First-principles data

cadmium tin arsenide (CdSnAs2) (space group #115) was studied in PBE+D3(BJ), where its bulk modulus equals 52 GPa.
AlGaO3 (space group R32) was studied in r2SCAN meta-GGA, where its formation energy equals -2.66 eV per atom.
Measurements on Ge3N4 (Fd-3m) find a bulk modulus of 295 GPa (powder, high-pressure equation of state). Within GGA-PBEsol, γ-germanium nitride (space group #227) is found to have a bulk modulus of 235 GPa.
Within GFN1-xTB (tight binding), AlInPAs (space group #156) (-2.4% biaxial strain in the (0001) plane) (remark: without LO-TO splitting) is found to have a highest zone-center phonon of 428 cm⁻¹.
Within r²SCAN+rVV10, AlB5N6 (space group #38) is found to have a theoretical smallest direct gap of 3.401 eV.
Within r2SCAN meta-GGA, YScO3 (space group #155) is found to have a volume of 13.1 Å³ per atom.
Cu2CaSrSb2 (space group #164) (+2% uniaxial strain along [0001], other dimensions held) was studied in GGA-PBE, where its energy relative to the unstrained cell equals 1.796 meV/atom and its uniaxial stress, positive in tension equals 1.171 GPa.
Mn3MoO8 (space group #10) (+1% biaxial strain in the (001) plane) was studied in GGA-PBE, where its lattice constant a equals 4.594 Å, its lattice constant b equals 2.898 Å, its lattice constant c equals 9.003 Å, its density equals 5.386 g/cm³, its mean distance to the nearest neighbour equals 1.913 Å and its shortest distance from Mn to its first shell of neighbours equals 1.882 Å.